Simulation summary

According to r2SCAN meta-GGA, TlK2InCl4 [P2/m] has a cell volume per atom of 32.1 Å³/atom.
According to DFT-LDA, rock-salt ZrN [Fm-3m] (+1.5% uniaxial strain along [111]) has a cell volume per atom of 11.6 Å³/atom. In the lab, unstrained ZrN (Fm-3m) shows a volume of 11.99 Å³/atom (diffraction).
At the r²SCAN+SOC level, calcium lutetium selenide (CaLuSe2) [No. 166] shows a cell volume per atom of 23.7 Å³/atom.
According to r2SCAN meta-GGA, ordered Cu2Al0.5Ga0.5S3 [No. 8] has a cell volume per atom of 18.1 Å³/atom.
According to HSE06 hybrid DFT, the Ru-Co-Ga compound RuCoGa2 [No. 123] has a cell volume per atom of 12.5 Å³/atom.
At the DFT-LDA level, the Sr-Mg-In-Sn compound SrMg2InSn [No. 107] shows a cell volume per atom of 26.4 Å³/atom.
At the r²SCAN+D3(BJ) level, BaLaScHfO6 [No. 146] shows a cell volume per atom of 15.0 Å³/atom.
At the MACE-MPA-0 (machine-learned potential) level, Ga4NP2Sb [P3m1] (-2% uniaxial strain along [1-100]) shows a cell volume per atom of 20.2 Å³/atom.